Computed values

ordered MgAl<sub>2</sub>Zr<sub>0.5</sub>Ti<sub>0.5</sub>N<sub>4</sub> (P1, #1) by HSE06 → calculated VBM–CBM gap 4.46 eV
K<sub>3</sub>Mn<sub>5</sub>Al<sub>3</sub>SbO<sub>18</sub> (P1, #1) by HSE06 → calculated VBM–CBM gap 2.14 eV
BiPa2S6 (P-62m), no spin by r2SCAN+rVV10 → calculated VBM–CBM gap 0.00 eV
ZrSeS (P2/m, #10) by HSE06 → calculated VBM–CBM gap 1.15 eV [measured: ZrSeS (alloy, P-3m1): band gap 1.32 eV (optical absorption)]
Cu<sub>4</sub>(SO<sub>4</sub>)Se (P2<sub>1</sub>/m, #11) by r2SCAN+rVV10 → calculated VBM–CBM gap 0.63 eV
ZnAu<sub>3</sub>GaSe<sub>4</sub> (P1, #1) by r2SCAN+rVV10 → calculated VBM–CBM gap 1.00 eV
InGe<sub>3</sub>N<sub>5</sub> (Pc, #7) by r²SCAN → calculated VBM–CBM gap 1.89 eV
Ba<sub>2</sub>Sm<sub>2</sub>Mn<sub>2</sub>Fe<sub>2</sub>O<sub>11</sub> (P-42m, #111) by r²SCAN (remark: 4f levels left out) → calculated VBM–CBM gap 1.09 eV
Al<sub>2</sub>TiS<sub>4</sub> (Pnma, #62) by r2SCAN+rVV10 → calculated VBM–CBM gap 0.44 eV
Mg2Fe2SnRu2O12 (C2/m) by r²SCAN → calculated VBM–CBM gap 0.00 eV
AgFeF<sub>5</sub> (C2/m, #12) by HSE06 → calculated VBM–CBM gap 2.96 eV
CuV8O20 (Amm2) by r²SCAN → calculated VBM–CBM gap 0.11 eV
germania (P2<sub>1</sub>/c, #14) by HSE06 → calculated VBM–CBM gap 3.88 eV [measured: GeO2 (rutile, P42/mnm): band gap 4.68 eV (10 K, optical absorption)]
W2MoN6 (R32) by HSE06 → calculated VBM–CBM gap 1.41 eV
Al<sub>2</sub>O(P<sub>2</sub>O<sub>7</sub>) (C2/c, #15) by HSE06 → calculated VBM–CBM gap 6.85 eV [measured: Al2O(P2O7) (phase not stated): optical gap 8.1 eV]
InBS<sub>3</sub> (P6<sub>1</sub>, #169) by r2SCAN+rVV10 → calculated VBM–CBM gap 2.31 eV
Tl5Te2I (I4/mcm) by HSE06 → calculated VBM–CBM gap 0.69 eV
ErCoO3 (Pnma) by HSE06 (remark: 4f levels left out) → calculated VBM–CBM gap 3.22 eV
In<sub>2</sub>SnS<sub>5</sub> (P-1, #2) by r2SCAN+rVV10 → calculated VBM–CBM gap 1.37 eV
LuMnO3 (Pnma) by r²SCAN → calculated VBM–CBM gap 0.93 eV [measured: LuMnO3 (P63cm): band gap 1.1 eV (single crystal, onset of optical conductivity)]
Ra<sub>2</sub>BaIrO<sub>6</sub> (R-3, #148) by HSE06 → calculated VBM–CBM gap 2.12 eV
Bi2IrSe5 (C2/m) by HSE06+D3 → calculated VBM–CBM gap 0.89 eV
Al3RhO6 (P21/c) by HSE06 → calculated VBM–CBM gap 3.68 eV
TaNiB (P-62m, #189) by r²SCAN → calculated VBM–CBM gap 0.00 eV